Simulation summary

According to r2SCAN+D3(BJ), C$_2$H$_9$N$_5$S$_7$ in P$\bar{1}$, no. 2 (remark: doubtful) has an electron effective mass m* of 3.03 m_e. At the GGA-PBEsol level, SrTiNiAs2 in F222 shows an E$_{form}$ of -0.85 eV atom⁻¹. At the HSE06 level, beta-CCuNS in P6$_3$mc, no. 186 (under +3.38% shear between [0001] and [11$\bar{2}$0]) shows a calculated lowest direct bandgap of 3.558 eV, a reciprocal of the direction-averaged inverse hole effective mass of 0.760 m_e, an energy relative to the unstrained structure of 0.590 meV/atom and a shear component of the stress tensor of 0.305 GPa. In the lab, CCuNS (rhombohedral beta-CCuNS, R3m) shows a smallest direct gap of 3.84 eV (film, UV-vis absorption). According to GGA-PBEsol, CsF$_6$GeNa in P312, no. 149 has a total (electronic + ionic) dielectric constant of 5.3. At the LDA level, HNiS$_2$ in Pmn2$_1$, no. 31 shows an electronic density of states near the Fermi level (within about 0.2 eV) of 0.256 states/eV per atom. According to HSE06, MgCN2 in R-3m (-1% uniaxial strain along [0001]) has an electron effective mass m* of 0.87 m_e. According to MACE-MPA-0 (machine-learned potential), N$_2$STi$_2$ in P$\bar{3}$m1, no. 164 has an E$_{form}$ of -1.39 eV atom⁻¹. At the EAM (force field) level, the Cu-Ni-Pt compound CuNiPt$_6$ in I4/mmm, no. 139 shows a Hill shear modulus of 65.57 GPa, a Young's modulus E in the Hill approximation of 180.3 GPa, an elastic stiffness coefficient c$_{11}$ of 321.8 GPa, an elastic stiffness coefficient c$_{12}$ of 215.7 GPa, an elastic stiffness coefficient c$_{13}$ of 210.9 GPa and an elastic stiffness coefficient c$_{33}$ of 259.1 GPa. According to r²SCAN, zirconium titanium silicide (ZrTi$_2$Si$_2$) in P4/mbm, no. 127 (uniaxial [001] strain of -3%, laterally clamped) has an electronic density of states near the Fermi level (within about 0.2 eV) of 0.719 states/eV per atom, an energy relative to the unstrained structure of 9.522 meV/atom and a uniaxial normal stress (compression negative) of -6.297 GPa. According to r²SCAN, lanthanum aluminum hydride (LaAlH$_6$) in R$\bar{3}$m, no. 166 has an elastic stiffness coefficient c$_{44}$ of 10.67 GPa and a polycrystalline Poisson's ratio ν (Hill average) of 0.304. At the GGA-PBEsol level, the Mg-Pd-Cd compound Mg$_4$Pd$_3$Cd in R$\bar{3}$m, no. 166 shows an elastic stiffness coefficient c$_{33}$ of 161.9 GPa, an elastic stiffness coefficient c$_{44}$ of 27.55 GPa, a polycrystalline Poisson's ratio ν (Hill average) of 0.349, a polycrystalline P-wave velocity of 4.400 km/s, a v$_t$ (polycrystal) of 2.118 km/s and a θ$_D$ from elastic constants of 278.0 K. At the r²SCAN level, lutetium zirconium sulfide (Lu$_2$Zr$_2$S$_7$) in Fd$\bar{3}$m, no. 227 (remark: doubtful) shows a reciprocal of the direction-averaged inverse hole effective mass of 0.502 m_e.